First-principles data

## Ba2Cu3O4Cl2 (I4/mmm)
LDA results
volume per atom: 18.1 Å^3/atom
measured: volume = 19.10 Å³/atom (diffraction)

## Ca12Al14O33 (I-4)
r²SCAN results
volume per atom: 14.5 Å^3/atom

## Rh2TiSn (I4/mmm)
r2SCAN+D3 results
volume per atom: 15.3 Å^3/atom

## Os2Si3 (Pbcn)
HSE06 results
volume per atom: 13.8 Å^3/atom
measured: volume = 13.74 Å³/atom (diffraction)

## Hf5Sn3 (P6_3/mcm)
r2SCANh results
volume per atom: 21.8 Å^3/atom
measured: volume = 22.19 Å³/atom (diffraction)

## NaYbS2 (R-3m)
r2SCANh results
volume per atom: 21.8 Å^3/atom
measured: volume = 22.07 Å³/atom (diffraction)

## W5B21 (P6_3/m)
vdW-DF3-opt2 results
volume per atom: 8.5 Å^3/atom

## CsLu7Se11 (Cmce)
vdW-DF2 results
volume per atom: 30.9 Å^3/atom
measured: volume = 28.19 Å³/atom (293 K, diffraction)

## WAl4 (Cm)
vdW-DF3-opt2 results
volume per atom: 16.0 Å^3/atom

## inverse spinel CoGa2O4 (Imma)
AM05 results
volume per atom: 10.2 Å^3/atom

## Fe2P-type Pd2Ge
OFR2 results
volume per atom: 14.8 Å^3/atom

## inverse spinel CuFe2O4 (Imma)
r2SCAN+D3 results
remark: D3 may have made this false
volume per atom: 10.4 Å^3/atom

## orthorhombic SmCrO3
rVV10 results
volume per atom: 11.7 Å^3/atom
measured: SmCrO3 (Pm-3m): volume = 11.50 Å³/atom (diffraction)

## K2CuNbS4 (Fddd)
r2SCAN-L results
volume per atom: 26.1 Å^3/atom
measured: volume = 26.50 Å³/atom (diffraction)

## KF (Fm-3m)
SCAN results
volume per atom: 18.4 Å^3/atom
measured: volume = 19.11 Å³/atom (diffraction)

## h-TbInO3
B3LYP results
volume per atom: 14.5 Å^3/atom
measured: volume = 14.14 Å³/atom (273 K, diffraction)